Computed values

crystal	space group	case	functional	V/N [A^3/atom]	expt.
SiCoGe	Pnma	-	PET-OMat-S (machine-learned potential)	14.5	-
CsRb3Gd4S8	R-3m	-	MACE-MPA-0 (machine-learned potential)	29.0	-
intermetallic Fe6PtPd	Cm	-	MACE-MPA-0 (machine-learned potential)	13.0	-
molybdenum gold oxide (Mo4Au3O12)	Im-3	-2% biaxial strain parallel to (001)	DFT-r2SCAN	11.6	-
KAgF3 (potassium trifluoroargentate(II))	Pm-3m	-	SevenNet-0 (machine-learned potential)	16.9	KAgF3 (Cmmm): volume = 16.10 Å³/atom (diffraction)
zirconium hafnium germanide (Zr2Hf2Ge3)	C2/m	-	DFT-PBEsol	20.8	-
Zn4P2ClI	R-3m	-	DFT-PBEsol	18.9	-
Rb2KNF6	Fm-3m	-	PET-MAD-S 1.6 (machine-learned potential)	15.8	-
intermetallic CrMn2	Fd-3m	-	DFT-r2SCAN	11.0	-
Zr2CrWTa4C8	P-1	+3% biaxial strain in the (001) plane	MACE-MPA-0 (machine-learned potential)	11.7	-
Cs5CoSO2	P4/mmm	-	LDA+U	32.4	-
In4BNAs4	R3m	-	DFT-r2SCAN	22.8	-
intermetallic HfNi2Al5	I4/mmm	-	vdW-DF3-opt1	14.4	-
InGa3Sb3As	R3m	-2% [11-20] uniaxial strain	DFT-PBEsol	28.2	-
PdSi (palladium monosilicide)	Pm-3m	external pressure of 3 GPa	DFT-PBEsol	13.6	PdSi (Pnma) at ambient pressure: volume = 14.51 Å³/atom (diffraction)
Zn2Cd2SSeTe2	Amm2	-	DFT-PBEsol	27.1	-
Ti2NbSn	P42/mmc	-	DFT-PBEsol	17.7	-
intermetallic YSc4Ir5	P4/mmm	-	DFT-PBEsol	16.8	-
C2H4O2SSe	Pc	-	rVV10	11.6	volume = 11.87 Å³/atom (173 K, diffraction)
intermetallic Ti4RuFe3	I4/mmm	-0.75% biaxial strain parallel to (001)	SevenNet-l3i5 (machine-learned potential)	13.2	-
C40 CrSi2	P6222	-1% uniaxial strain along [11-20]	DFT-HSE06	11.3	unstrained CrSi2 (P6422): volume = 12.02 Å³/atom (diffraction)
C10H8As3O6V	C2	-	r2SCAN+D3(BJ)	12.9	-
BiCoO3	R3m	-	CHGNet 0.3.0 (machine-learned potential)	11.8	-
AgTeS2	Pmn21	external pressure of 2 GPa	DFT-r2SCAN	23.4	-
platinum copper phosphide (Pt5CuP)	P4/mmm	-1.5% biaxial strain parallel to (001)	vdW-DF-C09	14.6	-
Cd3Hg2S5	Imm2	+1.5% biaxial strain in the (001) plane	DFT-PBEsol	25.3	-
intermetallic Ti2Ag5	R-3m	external pressure of 6 GPa	PET-OMat-S (machine-learned potential)	16.7	-
Mg2SiS4	P-3m1	+2% [11-20] uniaxial strain	DFT-HSE06	20.1	-
intermetallic Cu5Sn	Cmmm	external pressure of 12 GPa	PET-OMat-S (machine-learned potential)	12.5	-
Lu3GeS2	C2/c	-	DFT-r2SCAN	21.0	-
Zn2InP2	I4/mmm	-	DFT-PBEsol	18.8	-
lead mercury telluride (Pb2Hg3Te5)	I-4m2	-	DFT-r2SCAN	40.4	-